First-principles data

Ag2PdCl5 (P-1, no. 2) / HSE06 / calculated Eg: 0.99 eV
YTeCl (P4/nmm, no. 129) / HSE06 / calculated Eg: 1.20 eV
LiTmS2 (R-3m, no. 166) / HSE06 (remark: 4f levels left out) / calculated Eg: 2.94 eV
Ni4GaGe (Pmn21, no. 31) / PBEsol / calculated Eg: 0.00 eV
Ta2V3Co (P63/mmc, no. 194) / r2SCAN / calculated Eg: 0.00 eV
LiCdSb (F-43m) / HSE06 / calculated Eg: 1.05 eV
Mn5O8 (R-3m, no. 166) / r2SCAN+U / calculated Eg: 0.14 eV
P2Se2S (Cm, no. 8) / HSE06 / calculated Eg: 1.73 eV
Ga2Te5 (I4/m) / HSE06 / calculated Eg: 1.64 eV [observed: Ga2Te5 (I4/m): smallest direct gap 1.36 eV (film, optical absorption corrected for scattering)]
Be11SiB2C4 (P-4m2) / HSE06 / calculated Eg: 1.03 eV
HgSeS2 (P-421m) / HSE06 / calculated Eg: 1.60 eV
Mg4TiSi3O12 (P1, no. 1) / HSE06 / calculated Eg: 6.25 eV
platinum digermanide (PtGe2) (Pa-3, no. 205) / PBE / calculated Eg: 0.00 eV [observed: PtGe2 (Pnnm): band gap 0 eV (metallic, no gap)]
FrBiF6 (Fm-3m, no. 225) / HSE06 / calculated Eg: 5.43 eV
U2Re2Os (Cmcm, no. 63) / r2SCAN / calculated Eg: 0.00 eV
SnIrS (P21/c, no. 14) / HSE06 / calculated Eg: 1.05 eV
vacancy-ordered double perovskite Cs2PdBr6 (Fm-3m) / HSE06 / calculated Eg: 1.51 eV [observed: band gap 1.6 eV (indirect)]
LiAuI4 (C2/c, no. 15) / HSE06 / calculated Eg: 1.05 eV
CdGeO3 (C2/c) / r2SCAN / calculated Eg: 2.18 eV
Rb2(OH)2·H2O (Cm, no. 8) / HSE06 / calculated Eg: 5.18 eV
Be2B2O5 (Cmc21, no. 36) / HSE06 / calculated Eg: 9.53 eV
trigonal GST-225 / HSE06 / calculated Eg: 0.53 eV [observed: optical gap 0.5 eV (hexagonal)]
Na3LuI6 (C2, no. 5) / HSE06 / calculated Eg: 4.54 eV
wolframite-type gallium tantalate / r2SCANh / calculated Eg: 5.00 eV [observed: band gap 4.61 eV (powder, diffuse reflectance)]